Calculated properties

[revPBE+D3(BJ)] ZnSnPAs in Pmm2, +1% uniaxial strain along [010], other dimensions held (remark: doubtful: the gap is so narrow that the bands may be crossed or inverted): calculated band-gap energy = 0.1 eV
[DFT-HSE06] BiSb3Te6 in C2/m: calculated band-gap energy = 0.2 eV [observed: BiSb3Te6 (alloy, R-3m): band gap = 0.17 eV (FTIR absorption edge)]
[MACE-MPA-0 (machine-learned potential)] Ge2Sb2Se2Te3 in No. 8, (001) in-plane biaxial strain of -2.4%: mean atomic volume = 29 Å^3/atom
[PET-OMat-S+D3(BJ) (machine-learned potential)] In2GaAlSb4 in P-4m2: bulk elastic modulus = 45 GPa